DFT results

According to DFT (r2SCAN), MgZn2Se3 (Cmc21) has a cell volume per atom of 23.9 Å³ per atom.

At the DFT (r2SCAN) level, BaCa3MgTe5 (Cm) shows a bulk modulus of 35 GPa.

According to HSEsol, In2AlSe2S2 (C2/m) has a cell volume per atom of 21.3 Å³ per atom.

According to TPSS, NbIrCoAl (F-43m) has an average DOS within approximately ±0.2 eV of the Fermi level of 0.269 states/eV per atom, an avg. Fermi velocity v_F of 2.081 10⁵ m/s, a spin polarisation of the electronic states near the Fermi level of 88.86 % and a highest spin magnetic moment among all atomic sites of 1.546 Bohr magnetons.

According to hybrid DFT (HSE06), AlAu2MgCa (I-4m2) (remark: doubtful: it includes the strain energy of another functional's geometry) has a ΔE_f of -0.60 eV per atom.

According to DFT-PBEsol, Ga3NiPt2Ti3 (P-62m) has a ΔE_f of -0.79 eV per atom.

At the hybrid DFT (HSE06) level, In4As2PSb (I-4) (+2% biaxial strain in the (001) plane, other dimensions held) shows a strain energy per atom of 8.927 meV atom⁻¹ and an average in-plane stress (tensile positive) of 2.554 GPa.

At the hybrid DFT (HSE06) level, FeLuBa2O6 (Fm-3m) (remark: not the ground state) shows a cell volume per atom of 13.4 Å³ per atom.

At the revTPSS level, VHfCN (P-6m2) (remark: doubtful: the average over energy may be far from the value at the Fermi level itself, and can even change the other way) shows an average DOS within approximately ±0.2 eV of the Fermi level of 0.171 states/eV per atom.

According to r2SCAN+SOC, RhTi2C (P63/mmc) has a ΔE_f of -0.85 eV per atom.

At the PET-OMAD-S (machine-learned potential) level, akimotoite (MgSiO3) (R-3) shows a cell volume per atom of 8.8 Å³ per atom. As measured, MgSiO3 (R-3) has a volume of 8.75 Å³/atom (diffraction).

According to DFT (r2SCAN), Rb2FrBr3 (P-3m1) has a cell volume per atom of 44.8 Å³ per atom.

According to optPBE-vdW, ordered Si0.5Ge0.5C (Ama2) has a cell volume per atom of 14.5 Å³ per atom.

At the hybrid DFT (HSE06) level, Fr2CsRbPt2H4 (Amm2) shows a Rb–neighbour distance averaged over the 5 closest atoms of 3.202 angstrom.

According to r2SCANh, Sn4PbSeTe4 (I4mm) ((100) biaxial strain, ε_∥ = +3%, ε_⊥ = 0) has a calculated band gap E_g of 0.56 eV.

At the PET-MAD-S 1.6+D3(BJ) (machine-learned potential) level, HgCdMgTe3 (Cm) shows a Hill-averaged shear modulus G_H of 11.97 GPa, an aggregate Young's modulus Y (VRH) of 32.69 GPa, a Poisson's ratio from the Hill-averaged bulk and shear moduli of 0.365, a polycrystalline longitudinal elastic wave velocity v_l of 3.105 km/s, a polycrystalline transverse sound velocity of 1.431 km/s and a Debye temperature (elastic) of 148.0 K.